Simulation summary

optB88-vdW predicts that rhombohedral BiFeO3 [R3c] has a maximum site-projected spin moment of 3.619 μ_B. Experimentally, it has an ordered moment of 3.8 μB (for Fe, approximate).

DFT-PBEsol gives a (11-20)-oriented surface of trigonal Fe<sub>2</sub>VN<sub>3</sub> [P3m1, #156] (4.5 Å thick film) (remark: doubtful) a density of electronic states g(E) within roughly 0.2 eV on either side of the Fermi level of 0.618 states/eV per atom, a degree of spin polarisation around E<sub>F</sub> of -20.80 % and a maximum site-projected spin moment of 1.201 μ_B.

PET-OMat-S (machine-learned potential) predicts that a (010)-oriented surface of orthorhombic Zr<sub>3</sub>CN<sub>2</sub> [Immm, #71] (4.6 Å thick film) has an E<sub>surf</sub> of 1.34 J/m².

DFT-PBEsol gives Pb replacing In (PbIn) in rock-salt InN [Fm-3m, #225] (substituted fraction x = 1/16) a density of electronic states g(E) within roughly 0.4 eV on either side of the Fermi level of 0.067 states/eV per atom.

optB88-vdW predicts that the (001) surface of Ta3Ge4Si2 [C2] (13.4 Å film) (remark: doubtful: it includes the strain energy of another functional's geometry) has an E<sub>surf</sub> of 2.00 J/m².

r2SCAN+D3(BJ) predicts that tetragonal CdTeMoO<sub>6</sub> [P-42<sub>1</sub>m, #113] has a volume of 13.9 Å3/atom. Measurements on CdTeMoO6 (P-421m) find a volume of 14.07 Å³/atom (293 K, diffraction).

SCAN predicts that trigonal CdHgTe<sub>2</sub> [P3m1, #156] (remark: doubtful: it includes the strain energy of another functional's geometry) has a ΔE<sub>f</sub> of -0.32 eV/atom.

DFT-r2SCAN predicts that Cu replacing Ir (CuIr) in hexagonal Mn<sub>2</sub>IrCoGe<sub>2</sub> [P-6m2, #187] (substituted fraction x = 1/6) (remark: doubtful: it includes the strain energy of another functional's geometry) has a substitution energy of 0.70 eV.

DFT-PBEsol predicts that ilmenite-type ZnSnO<sub>3</sub> has a low-frequency dielectric constant of 14.5.

DFT-PBE predicts that As replacing S (AsS) in trigonal Zn<sub>3</sub>SSe<sub>2</sub> [P3m1, #156] (substituted fraction x = 1/4) (remark: doubtful) has a net spin magnetisation per cell of 0.242 μ_B and a maximum site-projected spin moment of 0.036 μ_B.

optB86b-vdW gives trigonal Ga<sub>2</sub>TeSe [P-3m1, #164] a calculated direct gap E<sub>g</sub>,dir of 0.335 eV. When GaTe0.5Se0.5 (alloy, monoclinic, C2/m) is measured, the band gap is 1.8 eV (nanostructure, photoluminescence).

DFT-PBEsol gives tetragonal LuTiN<sub>2</sub> [P4/mmm, #123] a lowest zone-centre optic mode frequency (negative when imaginary) of 209.3 cm-1.

PET-MAD-S 1.6+D3(BJ) (machine-learned potential) gives monoclinic SnGeSb<sub>4</sub>Te<sub>8</sub> [Cm, #8] a G<sub>Hill</sub> of 17.19 GPa and a Young's modulus (Voigt–Reuss–Hill average) of 43.63 GPa.

DFT-PBEsol gives orthorhombic HfTiN [Cmmm, #65] (remark: without LO-TO splitting) an ω<sub>max</sub>(Γ) of 617 cm-1.

DFT-PBEsol gives the (10-10) surface of TiCrSb2 [P-3m1] (3.5 Å film) (remark: doubtful) a density of electronic states g(E) within roughly 0.2 eV on either side of the Fermi level of 0.780 states/eV per atom, a degree of spin polarisation around E<sub>F</sub> of -19.21 % and a maximum site-projected spin moment of 2.921 μ_B.

DFT-PBEsol predicts that a (010)-oriented surface of orthorhombic VTiSi<sub>2</sub> [Cmmm, #65] (4.2 Å thick film) has a calculated energy gap of 0.00 eV.